CaGeO3 (space group C2/c)
functional: HSE06
volume per atom: 14.3 Å^3/atom
measured: CaGeO3 (Pnma): volume = 10.32 Å³/atom (diffraction)